DFT results

With LDA, we obtain for Pd8SbP2 (C2/m) (+1.5% biaxial strain in the (100) plane, other dimensions held) an electronic DOS in a window of about ±0.4 eV centered on the Fermi energy of 0.422 states/eV per atom.
With BEEF-vdW, we obtain for V$_{2}$GaB (P6$_{3}$/mmc) (at the lattice parameters of V$_{2}$GaC) an electronic DOS in a window of about ±0.2 eV centered on the Fermi energy of 0.347 states/eV per atom.
Calculations on USbTe (P4/nmm) with HSE06 yield a magnetic moment of 0.9 Bohr magnetons per atom. As measured, it has a saturation moment per atom of 0.64 μB (5 K, spontaneous moment from easy-axis magnetisation).
With LDA, we obtain for Cd2Be4Se3Te3 (P3m1) a direction-averaged hole mass m$_{h}$ (harmonic mean) of 0.324 m₀.
With PBEsol, we obtain for Pd$_{7}$Ge (Fm$\bar{3}$m) (ε$_{biax}$ = +1.2% in the (001) plane) a V/N of 15 Å^3/atom.
With LDA, we obtain for Sr2ZnPBi (P21/m) (remark: doubtful: the gap is so narrow that the bands may be inverted) a direction-averaged hole mass m$_{h}$ (harmonic mean) of 0.068 m₀.
Calculations on CaGaSbS (R3m) with PET-OMat-S (machine-learned potential) yield a G$_{Hill}$ of 10.52 GPa, an E$_{VRH}$ of 28.94 GPa, an elastic modulus C$_{11}$ of 62.48 GPa, an elastic modulus C$_{12}$ of 28.82 GPa, an elastic modulus C$_{13}$ of 26.42 GPa and an elastic modulus C$_{33}$ of 59.59 GPa.
Calculations on C$_{4}$H$_{6}$N$_{2}$Te$_{2}$Pb (Pmmn) (at 1 GPa) with HSE06+D3 yield a V/N of 16 Å^3/atom.